| crystal | space group | case | functional | remark | result | experiment |
|---|---|---|---|---|---|---|
| BaPbTi₂O₆ | Amm2 | - | HSE06 | - | calculated minimum direct energy gap 3.752 eV | - |
| fluorite-type magnesium fluoride | - | -1% uniaxial strain along [110] | vdW-DF-cx | without LO-TO splitting | maximum zone-center phonon frequency (no LO-TO splitting) 405 cm^-1 | unstrained MgF2 (P42/mnm): highest zone-centre phonon 515 cm⁻¹ (polarized Raman scattering at room temperature) |
| K2Sn2AsSb | P3m1 | -1% uniaxial strain along [1-100] | LDA | doubtful: the gap is so narrow that the bands may be inverted | m_e* 0.54 m_0 | - |
| SrBaZr2O6 | Amm2 | - | PBEsol+U | - | m_e* 0.53 m_0 | - |
| As₃SbSe₃Te₃ | Pm | - | PBE+D3(BJ) | - | density ρ 6.208 g/cc; average nearest-neighbor distance 2.718 Å; lattice constant a 6.941 Å; b-axis length 3.976 Å; lattice constant c 9.649 Å; lattice angle β of the conventional cell 103.9 deg | - |
| Co2AgCu | R3m | - | SevenNet-0 (machine-learned potential) | - | volume per atom 13.0 Å³/atom | - |
| ZrSnSe4 | - | sheet, on the lattice of ZrSnS4 | PBE | - | average nearest-neighbor distance 2.689 Å; vertical distance between the top and bottom atoms 3.318 Å; average distance from the Se site to its 3 nearest neighbors 2.704 Å | - |
| NbW₃S₇Se | Pm | +1.5% uniaxial strain along [010] | PBE+D3(BJ) | - | ΔE vs. the undeformed cell 2.494 meV per atom; axial stress under uniaxial loading (tensile positive) 3.005 GPa | - |
| SrMg2PAs | P4mm | - | PBEsol | - | volume per atom 26.6 Å³/atom | - |
| tungsten diarsenide | I4/mmm | - | MACE-MPA-0 (machine-learned potential) | - | Hill-averaged shear modulus G_H 29.44 GPa; Young's modulus (Voigt–Reuss–Hill average) 82.58 GPa; elastic modulus C11 267.1 GPa; elastic modulus C12 103.8 GPa; elastic modulus C13 118.7 GPa; elastic modulus C33 135.7 GPa | - |
| ordered Sn₁.₅Ge₀.₅C | P6₃mc | - | PET-OMat-S (machine-learned potential) | - | softest optical mode frequency at q = 0 (negative if unstable) 31.91 cm^-1 | - |
| Ga₂AlP₂As | P3m1 | - | PBEsol | doubtful: it includes the strain energy of another functional's geometry | formation energy from the elements -0.41 eV atom⁻¹ | - |
| HfZrNi2Si4 | Pm | -1.5% biaxial strain in the (001) plane | LDA | - | maximum first-shell bond length around nickel 2.596 Å; relative change in the (001) interplanar spacing 1.722 % | - |
| TaPtSi₄ | Amm2 | - | RPBE | - | D(E) averaged from about 0.2 eV below to about 0.2 eV above E_F 0.443 states/eV per atom | - |
| TaVS₅ | Pm | at 0.5 GPa | PBE | - | maximum first-shell bond length around sulfur 2.859 Å; (V − V_0)/V_0 -2.079 % | - |
| TiO2-II | Pbcn | - | PET-MAD-S 1.6 (machine-learned potential) | - | volume per atom 10.2 Å³/atom | TiO2 (P42/mnm): volume 10.38 Å³/atom (diffraction) |
| SnZnPF | P4/mmm | - | CHGNet 0.3.0 (machine-learned potential) | - | Hill-averaged shear modulus G_H 19.77 GPa; Young's modulus (Voigt–Reuss–Hill average) 54.49 GPa; elastic modulus C11 91.74 GPa; elastic modulus C12 77.24 GPa; elastic modulus C13 40.93 GPa; elastic modulus C33 173.9 GPa | - |
| VTiGe2Si2 | F222 | - | LDA | doubtful: it includes the strain energy of another functional's geometry | formation energy from the elements -0.46 eV atom⁻¹ | - |
| silicon dioxide | C2 | - | SevenNet-0+D3(BJ) (machine-learned potential) | - | volume per atom 17.2 Å³/atom | SiO2 (P3221): volume 12.55 Å³/atom (diffraction) |
| Cs3As | P63/mmc | - | r2SCAN+D4 | doubtful | D(E) averaged from about 0.2 eV below to about 0.2 eV above E_F 0.164 states/eV per atom | - |
| MgCoNi2C | P4/mmm | - | SevenNet-0 (machine-learned potential) | without LO-TO splitting | maximum zone-center phonon frequency (no LO-TO splitting) 462 cm^-1 | - |
| trigonal tellurium | - | -1.5% uniaxial strain along [11-20] | MACE-MPA-0+D3(BJ) (machine-learned potential) | doubtful: it relaxed to a cell whose proportions differ from the given one's by over 8% | ΔE vs. the undeformed cell 0.436 meV per atom; axial stress under uniaxial loading (tensile positive) -0.296 GPa | - |
| Ag₆GeCrS₈ | Pm | - | PBEsol | - | shortest S nearest-neighbour distance 2.084 Å; maximum first-shell bond length around sulfur 2.497 Å | - |
| GaAlPSb | I212121 | - | PBE | - | lattice constant a 5.850 Å; b-axis length 5.850 Å; lattice constant c 11.77 Å; density ρ 4.113 g/cc; average nearest-neighbor distance 2.491 Å; shortest P nearest-neighbour distance 2.437 Å | - |
| SnZnO₂ | P4mm | - | LDA | - | formation energy from the elements -1.25 eV atom⁻¹ | - |
| CuAu-ordered Al₀.₅Ga₀.₅N | - | - | PBE | - | calculated minimum direct energy gap 2.654 eV | - |
| MnFePd6 | P4/mmm | - | PBEsol | - | lattice constant a 5.426 Å; lattice constant c 3.837 Å; density ρ 11.01 g/cc; average nearest-neighbor distance 2.700 Å; shortest Mn nearest-neighbour distance 2.713 Å; maximum first-shell bond length around manganese 2.725 Å | - |
| NdFeO3 | Pm-3m | at 15 GPa | PBE | not the ground state | D(E) averaged from about 0.2 eV below to about 0.2 eV above E_F 2.203 states/eV per atom; spin polarisation near the Fermi level 44.09 %; max. atomic spin moment m_s 3.028 μB | NdFeO3 (Pnma) at ambient pressure: ordered moment 4.57 μB (for Fe, 43 K) |
| BaPbSO₆ | F4̄3m | - | PBE | doubtful | softest optical mode frequency at q = 0 (negative if unstable) 26.34 cm^-1 | - |
| K₃NbO₈ | I4̄2m | +1.2% biaxial strain in the (100) plane | r²SCAN | - | ΔE vs. the undeformed cell 0.601 meV per atom; average in-plane stress (σ_xx + σ_yy)/2 (tensile > 0) 0.879 GPa | - |
| Ga₃As₂N | Cc | on the lattice of Ga3P2N | PBEsol | - | harmonic mean of the directional hole effective masses 0.417 m_0 | - |
| TaW | Cmmm | -0.75% uniaxial strain along [001] | PBE | - | volume per atom 17.0 Å³/atom | - |